trigonal HfSiC2 (space group P3m1, #156), +1.5% biaxial strain in the (0001) plane
functional: HSE06@PBE
calculated energy gap: 1.54 eV

trigonal ordered Ga0.5Al0.5As (space group P3m1, #156), -1.5% biaxial strain in the (0001) plane
functional: DFT (PBEsol)
hole effective mass (harmonic mean over directions): 0.171 m_e
elastic strain energy: 5.488 meV atom⁻¹
average in-plane stress (σ_xx + σ_yy)/2 (tensile > 0): -2.574 GPa

cubic perovskite PbTiO3
functional: DFT (PBEsol)
polycrystalline Poisson's ratio ν (Hill average): 0.279
longitudinal wave speed c_L in a polycrystal: 6.225 km/s
polycrystalline transverse sound velocity: 3.445 km/s
θ_D from the mean sound velocity: 498.5 K
experiment: PbTiO3 (tetragonal perovskite, P4mm): Poisson's ratio 0.2; PbTiO3 (P4mm): Debye temperature 337 K (polycrystal, calorimetric, specific heat)

orthorhombic CrRuAs2 (space group Pmc21, #26)
functional: DFT (PBE)
total magnetic moment per atom: 0.60 Bohr magnetons per atom